Simulation summary

HSE06 predicts that In$_2$B$_4$As$_3$Sb$_3$ (P3m1) has a density of states within about 0.4 eV of the Fermi energy of 0.030 states/eV per atom. rVV10 predicts that Nb$_2$CSeTe (Cm) has a density of states within about 0.4 eV of the Fermi energy of 0.299 states/eV per atom and a highest zone-center phonon frequency of the computed cell of 559.7 cm⁻¹. HSEsol gives ordered Ru$_5$Si$_{0.5}$Ge$_{0.5}$ (C2/m) a density of states within about 0.4 eV of the Fermi energy of 0.730 states/eV per atom. vdW-DF2 predicts that Ga$_4$Mn (Im-3m) has a density of states within about 0.4 eV of the Fermi energy of 0.485 states/eV per atom and a largest local magnetic moment (spin contribution) of 1.752 μ_B. In the lab, Ga4Mn (Im-3m) shows an ordered moment of 0.8 μB (for Mn, at 1.5 K, by neutron powder diffraction, on a polycrystal). HSE06 gives Y6NbS12 (R-3) a density of states within about 0.4 eV of the Fermi energy of 0.423 states/eV per atom. HSE12s gives GaAlNb$_2$Zr$_2$ (Cmcm) a density of states within about 0.4 eV of the Fermi energy of 0.683 states/eV per atom. PBEsol gives AlCuMg$_4$ (I422) a density of states within about 0.4 eV of the Fermi energy of 0.377 states/eV per atom and a highest zone-center phonon frequency of the computed cell of 318.0 cm⁻¹. PBEsol gives Al$_3$N$_2$As (P3m1) a density of states within about 0.4 eV of the Fermi energy of 0.164 states/eV per atom. LDA gives NiPd3Si8 (Pm-3m) (remark: doubtful) a density of states within about 0.4 eV of the Fermi energy of 0.317 states/eV per atom and an E$_{mix}$ (ref. NiSi$_2$ and PdSi$_2$, both Fm-3m) of 9.584 meV atom⁻¹. PBEsol gives Os$_2$MnV$_2$ (I4mm) a density of states within about 0.4 eV of the Fermi energy of 1.009 states/eV per atom, a highest zone-center phonon frequency of the computed cell of 326.7 cm⁻¹ and an E$_{mix}$ (ref. V$_2$Mn$_3$ and V$_2$Os$_3$, both I4/mmm) of -50.39 meV atom⁻¹. HSE12+SOC gives GaAl$_3$W$_4$Zr$_4$ (Amm2) a density of states within about 0.4 eV of the Fermi energy of 0.357 states/eV per atom. PBEsol+SOC predicts that Ga$_2$NiSe$_4$ (I-42m) has a density of states within about 0.4 eV of the Fermi energy of 0.674 states/eV per atom, a largest local magnetic moment (spin contribution) of 0.703 μ_B and a maximum magnitude of the site-projected orbital moment of 0.075 μ_B. optB86b-vdW gives D022 tantalum trialuminide a density of states within about 0.4 eV of the Fermi energy of 0.186 states/eV per atom. WC gives Al$_2$Pt$_2$AgLa (Cccm) (remark: doubtful) a density of states within about 0.4 eV of the Fermi energy of 0.560 states/eV per atom. r2SCAN predicts that AgNiIr$_{10}$ (I4/mmm) has a density of states within about 0.4 eV of the Fermi energy of 0.971 states/eV per atom, a highest zone-center phonon frequency of the computed cell of 222.4 cm⁻¹ and an E$_{mix}$ (ref. Ir$_5$Ni and Ir$_5$Ag, both P4/mmm) of 40.94 meV atom⁻¹. PBEsol gives Pt$_3$RhB$_4$ (C222) (remark: doubtful: it relaxed to a cell whose proportions differ from the given one's by over 8%) a density of states within about 0.4 eV of the Fermi energy of 0.254 states/eV per atom, a highest zone-center phonon frequency of the computed cell of 896.9 cm⁻¹ and an E$_{mix}$ (ref. PtB and RhB, both I4/mmm) of -12.59 meV atom⁻¹.